First-principles data

## Al₃PAsSb (Imm2, no. 44)
MACE-MPA-0 (machine-learned potential) results
shear modulus (Hill average): 33.51 GPa
Young's modulus (Hill average): 87.29 GPa
Poisson's ratio (Hill average): 0.302
Vickers hardness (empirical estimate): 5.061 GPa
longitudinal speed of sound in a polycrystal: 5.791 km/s
transverse speed of sound in a polycrystal: 3.083 km/s

## SrSi2 (P4332)
r2SCAN results
shear modulus (Hill average): 35.13 GPa
Young's modulus (Hill average): 88.94 GPa
elastic constant C11: 90.47 GPa
elastic constant C12: 49.69 GPa
elastic constant C44: 50.57 GPa
Poisson's ratio (Hill average): 0.266

## GaRb₃P₂ (C2/c, no. 15)
PET-OMat-S (machine-learned potential) results
shear modulus (Hill average): 4.14 GPa
Young's modulus (Hill average): 11.09 GPa
Poisson's ratio (Hill average): 0.339
longitudinal speed of sound in a polycrystal: 2.591 km/s
transverse speed of sound in a polycrystal: 1.278 km/s
elastic Debye temperature: 122.5 K

## YMnAl (P4/nmm)
PET-OMat-S (machine-learned potential) results
shear modulus (Hill average): 29.91 GPa
Young's modulus (Hill average): 77.41 GPa
elastic constant C11: 105.9 GPa
elastic constant C12: 31.22 GPa
elastic constant C13: 48.44 GPa
elastic constant C33: 96.04 GPa

## PbMg₂P₂ (P-4m2, no. 115)
MACE-MPA-0 (machine-learned potential) results
shear modulus (Hill average): 12.96 GPa
Young's modulus (Hill average): 36.28 GPa
elastic constant C11: 80.89 GPa
elastic constant C12: 44.97 GPa
elastic constant C13: 43.04 GPa
elastic constant C33: 132.5 GPa

## ordered In₀.₅Sc₀.₅N (P3m1, no. 156)
PET-OMat-S (machine-learned potential) results
shear modulus (Hill average): 50.07 GPa
Young's modulus (Hill average): 132.9 GPa
elastic constant C11: 211.3 GPa
elastic constant C12: 105.4 GPa
elastic constant C13: 90.92 GPa
elastic constant C33: 166.7 GPa

## Sn7Si (P-43m)
r2SCAN+rVV10 results
remark: doubtful
shear modulus (Hill average): 21.05 GPa
Young's modulus (Hill average): 55.31 GPa
elastic constant C11: 70.97 GPa
elastic constant C12: 38.74 GPa
elastic constant C44: 25.17 GPa
Poisson's ratio (Hill average): 0.314

## wurtzite GaSb (P63mc)
RPBE results
remark: doubtful
shear modulus (Hill average): 26.43 GPa
Young's modulus (Hill average): 65.03 GPa
elastic constant C11: 77.81 GPa
elastic constant C12: 26.72 GPa
elastic constant C13: 14.57 GPa
elastic constant C33: 94.16 GPa
measured: GaSb (F-43m): shear modulus = 34.2 GPa (isotropic average of measured elastic constants); GaSb (cubic, F-43m): Young's modulus = 76 GPa (298 K)

## Ta2Ti2Si3Ge (Pm)
PET-OMat-S (machine-learned potential) results
shear modulus (Hill average): 42.15 GPa
Young's modulus (Hill average): 115.6 GPa

## In₅C₃N (P6₃mc, no. 186)
PET-OMat-S (machine-learned potential) results
shear modulus (Hill average): 49.03 GPa
Young's modulus (Hill average): 125.2 GPa
elastic constant C11: 171.6 GPa
elastic constant C12: 77.02 GPa
elastic constant C13: 52.49 GPa
elastic constant C33: 144.3 GPa

## TaFeSr₂O₆ (P4/mmm, no. 123)
SevenNet-l3i5 (machine-learned potential) results
shear modulus (Hill average): 87.38 GPa
Young's modulus (Hill average): 219.7 GPa
elastic constant C11: 313.0 GPa
elastic constant C12: 88.91 GPa
elastic constant C13: 83.37 GPa
elastic constant C33: 233.4 GPa

## Fe3SbO7 (R3m)
CHGNet 0.3.0 (machine-learned potential) results
shear modulus (Hill average): 23.23 GPa
Young's modulus (Hill average): 64.00 GPa
elastic constant C11: 126.3 GPa
elastic constant C12: 76.57 GPa
elastic constant C13: 77.89 GPa
elastic constant C33: 86.73 GPa

## Li2In2SSe3 (C2)
MACE-MPA-0 (machine-learned potential) results
shear modulus (Hill average): 15.48 GPa
Young's modulus (Hill average): 39.75 GPa

## CuNi₂Ir (I4/mmm, no. 139)
MACE-MPA-0 (machine-learned potential) results
shear modulus (Hill average): 93.52 GPa
Young's modulus (Hill average): 245.7 GPa
highest zone-centre vibration of the computed cell: 237.5 cm⁻¹
energy relative to the Pmmm order: -18.07 meV/atom
Poisson's ratio (Hill average): 0.313
longitudinal speed of sound in a polycrystal: 5.201 km/s

## Nb3VB4 (Pm)
PET-OMat-S (machine-learned potential) results
shear modulus (Hill average): 191.9 GPa
Young's modulus (Hill average): 462.3 GPa
Poisson's ratio (Hill average): 0.204
longitudinal speed of sound in a polycrystal: 8.578 km/s
transverse speed of sound in a polycrystal: 5.230 km/s
elastic Debye temperature: 772.6 K

## ordered In₀.₂Ga₀.₆Al₀.₂N (R3m, no. 160)
GFN1-xTB (tight binding) results
shear modulus (Hill average): 45.99 GPa
Young's modulus (Hill average): 118.5 GPa
Poisson's ratio (Hill average): 0.289
Vickers hardness (empirical estimate): 6.944 GPa
longitudinal speed of sound in a polycrystal: 5.495 km/s
transverse speed of sound in a polycrystal: 2.994 km/s

## α-cristobalite-like CO₂
LDA results
shear modulus (Hill average): 146.6 GPa
Young's modulus (Hill average): 329.0 GPa
elastic constant C11: 374.4 GPa
elastic constant C12: 32.23 GPa
elastic constant C13: 70.56 GPa
elastic constant C33: 230.6 GPa
measured: CO2 (solid, Pa-3): Young's modulus = 13.12 GPa (80 K)

## ordered Cd₀.₈₇₅Zn₀.₁₂₅S₀.₅Te₀.₅ (R3m, no. 160)
PET-OMat-S (machine-learned potential) results
shear modulus (Hill average): 13.91 GPa
Young's modulus (Hill average): 37.54 GPa
elastic constant C11: 60.49 GPa
elastic constant C12: 31.29 GPa
elastic constant C13: 28.77 GPa
elastic constant C33: 76.96 GPa

## Ni₃PtCo₂Fe₂ (Pmm2, no. 25)
EAM (force field) results
shear modulus (Hill average): 56.94 GPa
Young's modulus (Hill average): 154.0 GPa
Poisson's ratio (Hill average): 0.352
longitudinal speed of sound in a polycrystal: 4.773 km/s
transverse speed of sound in a polycrystal: 2.280 km/s
elastic Debye temperature: 339.4 K

## HfCrCN (Cm, no. 8)
MACE-MPA-0 (machine-learned potential) results
shear modulus (Hill average): 121.4 GPa
Young's modulus (Hill average): 310.7 GPa
highest zone-centre vibration of the computed cell: 526.5 cm⁻¹
Poisson's ratio (Hill average): 0.280
longitudinal speed of sound in a polycrystal: 6.105 km/s
transverse speed of sound in a polycrystal: 3.376 km/s

## Ti₃NbO₈ (Cmmm, no. 65)
MACE-MPA-0 (machine-learned potential) results
shear modulus (Hill average): 84.71 GPa
Young's modulus (Hill average): 220.9 GPa

## InTl₅Y₂ (I4/mmm, no. 139)
PBE results
shear modulus (Hill average): 15.70 GPa
Young's modulus (Hill average): 42.45 GPa
elastic constant C11: 72.50 GPa
elastic constant C12: 33.54 GPa
elastic constant C13: 38.88 GPa
elastic constant C33: 63.96 GPa

## Ga₂Al₂Pd₇ (P-6m2, no. 187)
MACE-MPA-0 (machine-learned potential) results
shear modulus (Hill average): 16.61 GPa
Young's modulus (Hill average): 47.79 GPa
elastic constant C11: 189.0 GPa
elastic constant C12: 151.9 GPa
elastic constant C13: 75.67 GPa
elastic constant C33: 198.4 GPa

## L12 NiFe₃ (Pm-3m, no. 221)
SevenNet-0 (machine-learned potential) results
shear modulus (Hill average): 34.45 GPa
Young's modulus (Hill average): 96.86 GPa
elastic constant C11: 175.0 GPa
elastic constant C12: 169.2 GPa
elastic constant C44: 101.2 GPa
Poisson's ratio (Hill average): 0.406

## Ti₂WV₂C₅ (R-3m, no. 166)
MACE-MPA-0 (machine-learned potential) results
shear modulus (Hill average): 185.9 GPa
Young's modulus (Hill average): 467.9 GPa
elastic constant C11: 576.3 GPa
elastic constant C12: 192.2 GPa
elastic constant C13: 225.8 GPa
elastic constant C33: 473.2 GPa

## SnCs₂Br₆ (Fm-3m, no. 225), on the lattice of Cs2SnI6
r2SCAN+SOC results
shear modulus (Hill average): 1.05 GPa
Young's modulus (Hill average): 2.45 GPa
elastic constant C11: 4.29 GPa
elastic constant C12: -0.29 GPa
elastic constant C44: 0.58 GPa

## MgAlSe2I (P2/m)
PBEsol results
shear modulus (Hill average): 17.24 GPa
Young's modulus (Hill average): 44.23 GPa
Poisson's ratio (Hill average): 0.283
longitudinal speed of sound in a polycrystal: 3.709 km/s
transverse speed of sound in a polycrystal: 2.042 km/s

## NbP (I4₁md, no. 109)
MACE-MPA-0+D3(BJ) (machine-learned potential) results
shear modulus (Hill average): 122.2 GPa
Young's modulus (Hill average): 316.7 GPa
elastic constant C11: 443.2 GPa
elastic constant C12: 199.5 GPa
elastic constant C13: 178.4 GPa
elastic constant C33: 350.9 GPa
measured: C11 = 350 GPa (tetragonal non-centrosymmetric, single crystal, 77 K, ultrasound pulse-echo), C33 = 280 GPa (tetragonal, 1.8 K, ultrasound pulse-echo with density)

## AuCu3O2 (R-3m)
SevenNet-l3i5 (machine-learned potential) results
shear modulus (Hill average): 2.84 GPa
Young's modulus (Hill average): 8.43 GPa
elastic constant C11: 114.2 GPa
elastic constant C12: 105.7 GPa
elastic constant C13: 96.63 GPa
elastic constant C33: 86.73 GPa

## ordered In₀.₅Ga₀.₅As₀.₅Sb₀.₅ (Pmm2, no. 25)
RPBE results
shear modulus (Hill average): 25.89 GPa
Young's modulus (Hill average): 64.50 GPa

## Ga₃InAl₂N₃P₃ (P31m, no. 157)
MACE-MPA-0 (machine-learned potential) results
shear modulus (Hill average): 45.69 GPa
Young's modulus (Hill average): 116.8 GPa
elastic constant C11: 147.0 GPa
elastic constant C12: 53.09 GPa
elastic constant C13: 54.50 GPa
elastic constant C33: 174.1 GPa

## NiRu₂Pd₃Si₃ (Pm, no. 6)
SevenNet-l3i5 (machine-learned potential) results
shear modulus (Hill average): 49.43 GPa
Young's modulus (Hill average): 137.8 GPa
Poisson's ratio (Hill average): 0.394
longitudinal speed of sound in a polycrystal: 5.630 km/s
transverse speed of sound in a polycrystal: 2.352 km/s
elastic Debye temperature: 330.9 K